PBEsol+U run on monoclinic Mn3Nb3Li4Te2O16 (space group Cm) (remark: not the ground state) finished: largest single-site spin moment (m_max) = 4.602 μB
DFT-PBE run on marcasite-type RuTe2(100), d_slab = 5.3 Å finished: mean NN distance = 2.549 angstrom, slab thickness between the outermost nuclei = 4.951 angstrom, closest atom–atom distance = 2.547 angstrom
DFT-PBEsol run on orthorhombic Si2CGe (space group Pmn2_1), Si-site Al (AlSi) (4-fold site), 1-in-16 replacement finished: unit-cell edge length a = 3.133 angstrom, lattice parameter b = 7.433 angstrom, c-axis length = 4.961 angstrom, avg. dopant–NN distance = 1.960 angstrom, ΔV/V (per-atom volumes) = -2.073 %
DFT-PBEsol run on CuPt-ordered Ga2PAs(11-20), d_slab = 7.8 Å finished: ionization energy = 5.1 eV
HSE06@PBE run on monoclinic AlGaO3 (space group P2_1) finished: calculated widest gap in the density of states around E_F = 5.174 eV, calculated highest occupied to lowest unoccupied eigenvalue gap = 5.174 eV [experimental value: AlGaO3 (alloy, R-3c): band gap 6.45 eV (film, XPS energy-loss onset)]
DFT-PBEsol run on 4H-Cu(0001), d_slab = 6.2 Å finished: slab thickness between the outermost nuclei = 4.073 angstrom
DFT-PBEsol run on tetragonal ZrHfBa2O6 (space group P4/mmm), O-site As (AsO) (next to 2 Hf), 1-in-18 replacement (remark: doubtful) finished: M_tot per cell = 0.500 μB, largest single-site spin moment (m_max) = 0.162 μB
DFT-r2SCAN run on tetragonal V2TiH4 (space group I4_1/a) finished: formation energy from the elements = -0.3 eV/atom
DFT-PBEsol run on rhombohedral Pb2SeTe (space group R-3m) finished: mean atomic volume = 31 Å³ per atom
DFT-PBE run on tetragonal Mg4SiGe(101) (space group P4/mmm), d_slab = 10.9 Å finished: calculated band-gap energy = 0.5 eV
PW91+SOC run on trigonal Al2LaGe2(11-20) (space group P-3m1), d_slab = 6.5 Å finished: density of states within about 0.2 eV of the Fermi energy = 0.330 states/eV per atom
DFT (LDA) run on tetragonal Mg4P2Se (space group P4/mmm), neutral antisite P on the Se sublattice (PSe), 28 atoms per supercell finished: density of states within about 0.4 eV of the Fermi energy = 0.483 states/eV per atom
DFT-r2SCAN run on Al6P3SbAs2 (space group Pm) finished: mean separation ⟨d⟩ between arsenic and its 4 closest neighbors = 2.465 angstrom, mean separation ⟨d⟩ between antimony and its 4 closest neighbors = 2.592 angstrom
DFT-PBEsol run on zinc-blende SiGe(110), d_slab = 11.7 Å, hydrogen termination finished: distance between the slab's top and bottom atomic planes, not counting H = 9.732 angstrom, minimum interatomic distance excluding H atoms = 2.382 angstrom
DFT-PBEsol run on orthorhombic SnSiO4(100) (space group Pmn2_1), d_slab = 8.9 Å finished: electron affinity = 5.9 eV
DFT-r2SCAN run on rhombohedral MgGeTi2O6 (space group R3) finished: directionally averaged hole effective mass (harmonic mean) = 3.263 m_e
DFT-r2SCAN run on tetragonal ZrMgLi2O4 (space group I-4m2) finished: formation energy from the elements = -2.9 eV/atom
DFT-PBEsol run on B2 RuTi (space group Pm-3m) finished: density of states within about 0.2 eV of the Fermi energy = 0.269 states/eV per atom, average electron speed at the Fermi level = 6.599 10⁵ m/s
DFT-PBE run on trigonal Hg2CdSTe2 (space group P3m1) finished: formation energy from the elements = -0.3 eV/atom
DFT-PBE run on trigonal AlInPAs(11-20) (space group P3m1), d_slab = 8.2 Å finished: specific surface energy = 0.5 J m⁻²
optB88-vdW run on orthorhombic VTa2C3 (space group Immm) finished: calculated band-gap energy = 0.0 eV
DFT-PBE run on rhombohedral FeNi(11-20) (space group R-3m), d_slab = 3.8 Å finished: specific surface energy = 2.2 J m⁻²
PBE+D3(BJ) run on W4Se5Te3 (space group P3m1), I substituting for Te (site 2 of 3), 11.1% I finished: unit-cell edge length a = 3.351 angstrom, c-axis length = 26.31 angstrom, ΔV/V (per-atom volumes) = -0.052 %
SevenNet-l3i5 (machine-learned potential) run on rhombohedral B2NP(11-20) (space group R3m), d_slab = 8.6 Å finished: specific surface energy = 0.0 J m⁻²